DFT results

We ran r2SCAN on monoclinic Sr in C2/m (remark: doubtful: differences from other cells or methods may come from unequal k-meshes, smearings or other settings) and found that its bulk modulus is 13 GPa. In the lab, Sr (Fm-3m) shows a bulk modulus of 11.61 GPa.

When Ta2HfN3 in P-6m2 is calculated with PET-OMat-S (machine-learned potential), the bulk modulus is 289 GPa.

When Zr3NbO8 in Pmm2 is calculated with SevenNet-0 (machine-learned potential), the bulk modulus is 141 GPa.

When Mg4SSeTe2 in Amm2 is calculated with PET-OMAD-S (machine-learned potential), the bulk modulus is 41 GPa.

We ran PET-OMat-S (machine-learned potential) on trigonal TaMo3N4 in P-3m1 and found that its bulk modulus is 349 GPa.

When Sn2GeSiO8 in P1 is calculated with rigid-ion Morse (force field), the bulk modulus is 211 GPa.

We ran PET-MAD-S 1.6 (machine-learned potential) on TaWMoAs3 in Amm2 and found that its bulk modulus is 179 GPa.

We ran MACE-MPA-0+D3(BJ) (machine-learned potential) on tetragonal NaLaAu4O8 in I-4 and found that its bulk modulus is 82 GPa.

When RuNbO4 in P21/c is calculated with MACE-MPA-0 (machine-learned potential), the bulk modulus is 207 GPa.

We ran SevenNet-0 (machine-learned potential) on tetragonal NbAs in I4_1md (same cell size and shape as NbP) and found that its bulk modulus is 222 GPa. In experiments on NbAs (tetragonal, I41md), the bulk modulus is 179.6 GPa (powder, 300 K, high-pressure XRD).

When cubic KHgCl3 in Pm-3m is calculated with LAK, the bulk modulus is 33 GPa.

We ran PET-OMat-S (machine-learned potential) on trigonal ordered GaP0.5As0.5 in P3m1 and found that its bulk modulus is 66 GPa.

When hexagonal ordered KBeAs0.5P0.5 in P-6m2 is calculated with PBEsol, the bulk modulus is 45 GPa.

We ran PBE+D3(BJ) on rhombohedral Bi2Te3 in R-3m (under 4.5 GPa) and found that its bulk modulus is 64 GPa. Experimentally, Bi2Te3 (R-3m) has a bulk modulus of 28.1 GPa (powder, equation-of-state fit below 3.2 GPa).

When tetragonal Al2MoO6 in P4_2/mnm is calculated with CHGNet 0.3.0 (machine-learned potential), the bulk modulus is 180 GPa.

We ran r2SCAN on wurtzite BeTe in P6_3mc and found that its bulk modulus is 59 GPa. When BeTe (zinc blende (B3), F-43m) is measured, the bulk modulus is 66.8 GPa (powder, 300 K).

When monoclinic NiCd2ZnSe4 in Pm is calculated with MACE-MPA-0 (machine-learned potential), the bulk modulus is 47 GPa.

We ran r2SCAN on YAgSi in P-62m and found that its bulk modulus is 94 GPa.

We ran MACE-MPA-0 (machine-learned potential) on rock-salt ScSe in Fm-3m and found that its bulk modulus is 72 GPa.

We ran PET-MAD-S 1.6 (machine-learned potential) on monoclinic Pb5SnS3Se3 in Cm and found that its bulk modulus is 50 GPa.

When Ti in Fm-3m is calculated with PET-OMat-S (machine-learned potential), the bulk modulus is 86 GPa. Measurements on Ti (hcp, P63/mmc) find a bulk modulus of 110 GPa.

We ran MACE-MPA-0 (machine-learned potential) on Fe2Co2PtNi in P4mm and found that its bulk modulus is 199 GPa.

When PdNi3Ge2Si2 in Pm is calculated with PET-OMat-S (machine-learned potential), the bulk modulus is 142 GPa.

When 3R graphite (C) (initially C2/m) is calculated with optB88-vdW, the bulk modulus is 166 GPa. In the lab, C (diamond, Fd-3m) shows a bulk modulus of 442 GPa (ultrasonic measurement).

When cubic PtCoSi in F-43m is calculated with SevenNet-0 (machine-learned potential), the bulk modulus is 203 GPa.

When Pb6S5Se in P-3m1 is calculated with PET-OMat-S (machine-learned potential), the bulk modulus is 48 GPa.

When Ge6SSe3Te2 in C2/m is calculated with PET-OMat-S (machine-learned potential), the bulk modulus is 28 GPa.

We ran PET-MAD-S 1.6+D3(BJ) (machine-learned potential) on trigonal BaCd2CSe in P3m1 and found that its bulk modulus is 59 GPa.

We ran LDA on trigonal ScGe2SbS5 in P3m1 and found that its bulk modulus is 57 GPa.

When orthorhombic Hf2RuVO8 in Cmm2 is calculated with MACE-MPA-0 (machine-learned potential), the bulk modulus is 198 GPa.

When In2GaAlO6 in P-6m2 is calculated with PBEsol, the bulk modulus is 192 GPa.

When AgTaO3 in Cmcm is calculated with MACE-MPA-0 (machine-learned potential) (remark: doubtful: it relaxed to a cell whose proportions differ from the given one's by over 8%), the bulk modulus is 69 GPa.